Simulation summary

| crystal | space group | case | measured | functional | cell volume per atom [Å3/atom] |
|---|---|---|---|---|---|
| Sb4Al3PAs6 | #160 | - | - | MACE-MPA-0 (machine-learned potential) | 31 |
| Cu2AlBS4 | #82 | +1.6% equibiaxial strain in (001) | - | PBEsol | 16 |
| LaSeBr | #129 | - | - | r²SCAN+D3(BJ)-ATM | 27 |
| Zr4ZnSnC2 | #187 | - | - | MACE-MPA-0 (machine-learned potential) | 18 |
| LuScTe2BrCl | #25 | +1.5% equibiaxial strain in (001) | - | r²SCAN+rVV10 | 32 |
| FeRhCu4 | #38 | - | - | HISS | 13 |
| AuAsS2 | #8 | - | - | r²SCAN+D3(BJ) | 23 |
| ZrIrCoAl | #216 | - | - | BEEF-vdW | 15 |
| In4SiGe3P4 | Cm | - | - | Hartree-Fock | 26 |
| La2HfZrN2O4 | #5 | - | - | r2SCAN | 14 |
| K4Au4SeS3 | Pm | - | - | PET-MAD-S 1.6 (machine-learned potential) | 32 |
| BeCdSeTe | #25 | +1.5% equibiaxial strain in (100) | - | PBEsol | 25 |
| InGa2PSb2 | #156 | - | - | PET-MAD-S 1.6 (machine-learned potential) | 28 |
| CuPtF6 | #148 | - | CuPtF6 (P-1): volume = 12.28 Å³/atom (diffraction) | PET-OMat-S (machine-learned potential) | 13 |
| ordered TaGe0.25Sn0.75 | #215 | - | - | PBEsol | 29 |
| MgZn2O3 | #119 | pressure: 2 GPa | - | PET-OMat-S (machine-learned potential) | 12 |
| Na2AgTlBr3Cl3 | #1 | - | - | PBEsol | 27 |
| Ag4Zn2InGa | #65 | - | - | r2SCAN | 17 |
| Ti3VC2Ga2 | #156 | - | - | r²SCAN+rVV10 | 13 |
| LiNi4Sb | F-43m | - | - | r²SCAN+rVV10 | 12 |
| Ti2Pt2Ni2InAl | #115 | - | - | HSE06 | 15 |
| RuGe | #221 | - | - | WC | 14 |
| CdMgZnTe3 | #8 | - | - | r2SCAN | 32 |
| BiSbO4 | Cm | - | BiSbO4 (C2/c): volume = 12.86 Å³/atom (293 K, diffraction) | r²SCAN-L | 15 |